Computed values

TiS2 (titanium sulfide) (#164) was studied in vdW-DF-C09, where its K0 equals 48 GPa. As measured, TiS2 (P-3m1) has a bulk modulus of 45.9 GPa (by x-ray diffraction under pressure).
PbSnO2 (lead tin oxide) (#129) (+1.6% biaxial strain parallel to (001), zero out-of-plane strain) was studied in HSE06@PBE, where its calculated energy gap equals 1.56 eV.
RuGe2 (ruthenium germanide) (#64) ((001) in-plane biaxial strain of +1%) was studied in r2SCAN meta-GGA, where its V/N equals 16.3 Å^3/atom.
ScTlSe2 (scandium thallium selenide) (#166) (-1.2% axial strain in the [0001] direction) was studied in DFT (PBE), where its ΔE vs. the undeformed cell equals 0.801 meV/atom and its tension-positive uniaxial stress equals -0.798 GPa.
Sr2SbNbTe6 (P-3m1) was studied in DFT (PBEsol), where its V/N equals 33.8 Å^3/atom.
Pu2C3-type La2C3 was studied in DFT (PBE), where its a-axis lattice constant equals 8.822 angstrom, its ρ equals 6.072 g/cm³, its mean NN distance equals 1.879 angstrom, its d_min(La–first shell) equals 2.707 angstrom and its largest La–ligand distance in the first coordination shell equals 3.005 angstrom. Experimentally, La2C3 (I-43d) has a = 8.815 Å (laboratory powder X-ray diffraction) and a density of 6.078 g/cm³ (X-ray).
the Fe-Pt-Pd-Ni compound FePtPdNi (#47) was studied in DFT-LDA, where its density of electronic states g(E) within roughly 0.2 eV on either side of the Fermi level equals 0.961 states/eV per atom, its Fermi velocity averaged over the Fermi surface equals 3.039 10⁵ m/s, its spin polarization P close to the Fermi level equals -56.87 % and its maximum atom-resolved spin moment equals 3.110 μB.
CaFe2O4-type Co2CaO4 (uniaxially strained by +1% along [100], zero transverse strain) was studied in r2SCAN meta-GGA, where its electron band mass equals 1.91 m_0.
In2AlGaO6 (R3) (-1% biaxial strain in the (0001) plane) was studied in PBE0@PBE, where its calculated energy gap equals 4.31 eV.
Within vdW-DF, Cu3BrI2 (#8) (ordered Cm structure) is found to have a K0 of 38 GPa.
SiO2 (#46) (+1.5% axial strain in the [100] direction) was studied in HSE06@PBE, where its calculated min. direct gap equals 7.706 eV. Experimentally, unstrained SiO2 (P42/mnm) has an optical gap of 8.75 eV (single crystal, 290 K, optical absorption threshold).
Within PBEsol+D3(BJ), CdPbS2 (P4/mmm) is found to have a density of electronic states g(E) within roughly 0.2 eV on either side of the Fermi level of 0.144 states/eV per atom.
Within r2SCAN+rVV10, ordered PbS0.5Se0.5 (#129) (remark: without LO-TO splitting) is found to have a maximum zone-center phonon frequency (no LO-TO splitting) of 185 cm-1.
Within PW91, rutile-type RuO2 (-0.5% axial strain in the [001] direction) is found to have a density of electronic states g(E) within roughly 0.2 eV on either side of the Fermi level of 0.595 states/eV per atom, a ΔE vs. the undeformed cell of 0.340 meV/atom and a tension-positive uniaxial stress of -1.968 GPa.
LiNbO3 (lithium niobium oxide) (#160) was studied in DFT (PBE) (remark: without LO-TO splitting), where its maximum zone-center phonon frequency (no LO-TO splitting) equals 694 cm-1. Experiment gives LiNbO3 (R-3) a highest zone-centre phonon of 738 cm⁻¹ (powder, Raman scattering).
Within revPBE, CaGa2P2 (calcium gallium phosphide) (#194) (remark: without LO-TO splitting) is found to have a maximum zone-center phonon frequency (no LO-TO splitting) of 316 cm-1.